| crystal | space group | method | result | expt. |
|---|---|---|---|---|
| indium vanadate | Cmcm | optB86b-vdW | unit-cell parameter a 5.782 Å; unit-cell edge length b 8.511 Å; lattice constant c 6.650 Å | a = 5.758, b = 8.53, c = 6.587 Å (powder X-ray diffraction, on the paper's own axes) |
| rhombohedral praseodymium aluminate | - | revPBE+D3 | unit-cell parameter a 5.363 Å; lattice constant c 12.992 Å | a = 5.35, c = 13.047 Å (diffraction) |
| D022 VPt3 | I4/mmm | PBE0 | unit-cell parameter a 3.880 Å; lattice constant c 7.896 Å | a = 3.846, c = 7.796 Å |
| sinoite (disilicon dinitride oxide) | - | HSEsol | unit-cell parameter a 8.858 Å; unit-cell edge length b 5.487 Å; lattice constant c 4.838 Å | a = 8.872, b = 5.492, c = 4.849 Å (diffraction, on the paper's own axes) |
| Li<sub>2</sub>WO<sub>6</sub>Te | P2<sub>1</sub>/c | r2SCAN+D4 | unit-cell parameter a 5.373 Å; unit-cell edge length b 12.869 Å; lattice constant c 8.475 Å; unit-cell angle β 124.90 ° | - |
| K3B6O10Br | R3m | PBE0 | unit-cell parameter a 10.108 Å; lattice constant c 8.974 Å | a = 10.115, c = 8.859 Å (293 K, diffraction) |
| PdZr | Cmcm | HSE06 hybrid DFT | unit-cell parameter a 3.324 Å; unit-cell edge length b 10.440 Å; lattice constant c 4.352 Å | - |
| Gd<sub>5</sub>Si<sub>3</sub> | P6<sub>3</sub>/mcm | vdW-DF3-opt2 | unit-cell parameter a 8.523 Å; lattice constant c 6.349 Å | a = 8.51 Å |
| MgCu2-type Al<sub>2</sub>Ca | - | RPBE | unit-cell parameter a 8.093 Å | a = 8.02 Å (C15 Laves) |
| palmierite-type strontium phosphate | - | DFT (PBE) | unit-cell parameter a 5.457 Å; lattice constant c 20.023 Å | a = 5.388, c = 19.786 Å (300 K, diffraction) |
| YAu3 | Pmmn | DFT (PBE) | unit-cell parameter a 5.046 Å; unit-cell edge length b 6.223 Å; lattice constant c 5.153 Å | - |
| tetragonal CsAuBr3 perovskite | I4/mmm | optB86b-vdW | unit-cell parameter a 7.700 Å; lattice constant c 11.308 Å | a = 7.787 Å (tetragonal distorted perovskite, single crystal, 298 K, single-crystal X-ray diffraction) |
| CdTl<sub>4</sub>I<sub>6</sub> | P4/mnc | HSE06+D3 | unit-cell parameter a 9.001 Å; lattice constant c 9.571 Å | a = 9.232, c = 9.601 Å (293 K, diffraction) |
| pyrite cobalt disulfide | - | PBE+U | unit-cell parameter a 5.618 Å | a = 5.535 Å |
| monoclinic GaTe | C2/m | vdW-DF-cx | unit-cell parameter a 17.222 Å; unit-cell edge length b 4.102 Å; lattice constant c 10.406 Å; unit-cell angle β 103.35 ° | a = 17.404, b = 4.077, c = 10.456 Å (on the paper's own axes) |
| 1T-TiTe2 | P-3m1 | BEEF-vdW | unit-cell parameter a 3.801 Å; lattice constant c 6.835 Å | a = 3.764 Å (CdI2 type, X-ray diffraction) |
| Heusler GaHfNi<sub>2</sub> | - | vdW-DF-cx | unit-cell parameter a 6.011 Å | a = 6.045 Å (diffraction) |
| cubic zirconium tungstate | P2<sub>1</sub>3 | DFT-LDA | unit-cell parameter a 9.122 Å | a = 9.159 Å (cubic) |
| 3C-silicon carbide | F-43m | r2SCANh | unit-cell parameter a 4.348 Å | a = 4.36 Å (β, cubic, 300 K) |
| sodium beta-alumina | P6<sub>3</sub>/mmc | r2SCAN+D3 | unit-cell parameter a 5.582 Å; lattice constant c 22.505 Å | a = 5.61 Å (beta-alumina, 273 K, regression of lattice parameter data, value at 0 C) |
| C14 Mn<sub>2</sub>Nb | - | r2SCAN meta-GGA | unit-cell parameter a 5.033 Å; lattice constant c 8.052 Å | a = 4.872, c = 7.975 Å (C14) |
| hexagonal close-packed osmium | - | BLYP | unit-cell parameter a 2.796 Å; lattice constant c 4.401 Å | a = 2.74 Å (hexagonal) |
| Sn<sub>4</sub>Ba<sub>8</sub>S<sub>15</sub> | Pca2<sub>1</sub> | RPBE | unit-cell parameter a 29.515 Å; unit-cell edge length b 8.938 Å; lattice constant c 26.006 Å | - |
| PtCu3 | Pm-3m | DFT (PBEsol) | unit-cell parameter a 3.667 Å | a = 3.68 Å (cP4) |
| A15 GaCr<sub>3</sub> | Pm-3n | DFT-LDA | unit-cell parameter a 4.491 Å | a = 4.645 Å (Cr3Si type) |
| Zn2PN3 | Cmc21 | PBE0 | unit-cell parameter a 9.351 Å; unit-cell edge length b 5.458 Å; lattice constant c 4.923 Å | a = 9.418, b = 5.44, c = 4.948 Å (powder X-ray diffraction, on the paper's own axes) |
| rutile SnO2 | P42/mnm | vdW-DF3-opt2 | unit-cell parameter a 4.783 Å; lattice constant c 3.229 Å | a = 4.738, c = 3.187 Å (tetragonal) |
| fluorite-type lutetium dihydride | - | B3LYP | unit-cell parameter a 5.057 Å | a = 5.033 Å (cubic fluorite-type, powder) |
| CuTlSe<sub>2</sub> | I-42d | RPBE | unit-cell parameter a 6.049 Å; lattice constant c 12.201 Å | a = 5.83 Å (chalcopyrite, 300 K) |
| Au<sub>2</sub>Er | I4/mmm | r2SCANh | unit-cell parameter a 3.678 Å; lattice constant c 8.925 Å | a = 3.665, c = 8.932 Å (CaC2 type) |
| SnSr<sub>2</sub>S<sub>3</sub>F<sub>2</sub> | Pnma | r2SCAN meta-GGA | unit-cell parameter a 5.967 Å; unit-cell edge length b 18.898 Å; lattice constant c 5.975 Å | a = 5.936, b = 18.842, c = 5.949 Å (diffraction, on the paper's own axes) |
| tetradymite-type Sb<sub>2</sub>Te<sub>2</sub>Se | - | r2SCAN+D4 | unit-cell parameter a 4.202 Å; lattice constant c 30.705 Å | a = 4.178, c = 29.896 Å (rhombohedral tetradymite, 300 K, hexagonal setting, powder XRD) |